Simulation summary

CsTaCl₆ (C2/m) by r2SCAN+rVV10 => calculated smallest direct gap 3.281 eV
ordered Ge₀.₂Si₀.₈C (Cm), cell parameters taken from SnSi₄C₅ by WC => calculated smallest direct gap 1.962 eV
Li2TiF6 (P42/mnm), at 3 GPa by WC => calculated smallest direct gap 4.604 eV
Xe (Im-3m) by rVV10 => calculated smallest direct gap 5.728 eV; vs observed: Xe (solid, Fm-3m): band gap 9.28 eV (exciton absorption spectrum)
CdHg₃Zn₄Te₈ (P3m1) by r2SCAN+rVV10 => calculated smallest direct gap 0.399 eV
Cd2SSe (R-3m), +1.5% shear strain between [1-100] and [11-20] by HSE06 => calculated smallest direct gap 0.749 eV, energy relative to the unstrained cell 0.528 meV/atom, shear stress 0.519 GPa
InGaP2 (P3m1), -1.5% biaxial strain in the (0001) plane by LDA => calculated smallest direct gap 0.601 eV; vs observed: unstrained Ga0.5In0.5P (alloy, F-43m): band gap 1.85 eV (direct)
Zr2N2O (C2/m), +3% biaxial strain in the (100) plane by HSE06 => calculated smallest direct gap 2.917 eV
Rb2Li2ZrTe4 (C222) by HSE06 => calculated smallest direct gap 2.389 eV, hole mass (harmonic mean over directions) 0.677 m_e
CaAl2S4 (I422), +1.6% uniaxial strain along [100] by evGW0@r2SCAN (remark: doubtful: the step to a band edge, which was taken from another method's bands, may not hold here) => calculated smallest direct gap 5.678 eV; vs observed: CaAl2S4 (Fddd): optical gap 4.83 eV (at 13 K, by optical absorption, on a single crystal)
HfSnO₄ (P4/nmm) by HSE06 => calculated smallest direct gap 2.809 eV
Mg₂ZnCdO₄ (C2/m), cell parameters taken from Mg₂ZnGeO₄ by r2SCAN => calculated smallest direct gap 2.909 eV
KAlSe₂O₈ (P3̄m1), under 8 GPa by RS-DDH => calculated smallest direct gap 7.082 eV, median energy of the optical transitions 15.19 eV
Be₆CdHgSe₈ (F4̄3m) by HSE06 => calculated smallest direct gap 2.837 eV, median energy of the optical transitions 7.054 eV
Cd₆S₂SeTe₃ (P3m1) by r2SCAN => calculated smallest direct gap 0.530 eV
Ge₃Cl₂Br₄ (P3̄m1), +2.4% equibiaxial strain in (0001) by HSE06 => calculated smallest direct gap 3.128 eV
Ca₄As₂BrI (R3̄m) by DD-r2SCANH => calculated smallest direct gap 2.904 eV
CS₂ (P4₂/mnm), under 4.5 GPa by rVV10 => calculated smallest direct gap 2.078 eV
KHgCl3 (Pm-3m) by HSE12s (remark: doubtful) => calculated smallest direct gap 2.397 eV
SrCaS₂O₈ (R3̄), under uniaxial strain of -0.8% in the [0001] direction by WC => calculated smallest direct gap 6.200 eV
LuZnF₅ (C2/c) by WC => calculated smallest direct gap 5.299 eV
Ti₂MoTe₆ (P6̄m2) by PBE0-1/3 (remark: doubtful: the step to a band edge, which was taken from another method's bands, may not hold here) => calculated smallest direct gap 2.241 eV
LiSr₂AuO₄ (P4/mmm), -2% equibiaxial strain in (001) by HSE06 => calculated smallest direct gap 3.138 eV, hole mass (harmonic mean over directions) 1.300 m_e, energy relative to the unstrained cell 10.93 meV/atom, mean in-plane stress, positive in tension -6.227 GPa
C₆H₆N₂O₄S (Cc), under 3 GPa by rVV10 => calculated smallest direct gap 2.252 eV
Mg3Cd2ZnTe6 (P-4m2), +1.5% uniaxial strain along [001], other dimensions held by PBEsol+D3 => calculated smallest direct gap 1.443 eV
hemusite (Cu₆SnMoS₈), under 2 GPa by BEEF-vdW => calculated smallest direct gap 0.820 eV
fluorite-type SrCl₂ (Fm3̄m) by evGW0@r2SCAN => calculated smallest direct gap 8.607 eV; vs observed: band gap 7.5 eV (Cl K and L2)
ordered Mg₀.₆Hg₀.₄Se (I4̄m2), +0.75% equibiaxial strain in (001) by LAK => calculated smallest direct gap 1.192 eV
ordered In₀.₆Sc₀.₄N (C2/m) by TPSS => calculated smallest direct gap 1.725 eV
Li₃BiO₄ (I4̄3m), cell parameters taken from Li₃NbO₄ by HSE06 => calculated smallest direct gap 3.352 eV, shear modulus (Hill average) 62.30 GPa, Young's modulus (Hill average) 162.0 GPa, elastic constant C11 192.4 GPa, elastic constant C12 106.5 GPa, elastic constant C44 79.96 GPa
YAuOS (Cmme), +2% biaxial strain in the (001) plane by B3LYP => calculated smallest direct gap 1.764 eV
SnGe₂SiSe₈ (P4̄), +0.5% equibiaxial strain in (100) by HSE06 => calculated smallest direct gap 2.725 eV, energy relative to the unstrained cell 0.160 meV/atom, mean in-plane stress, positive in tension 0.223 GPa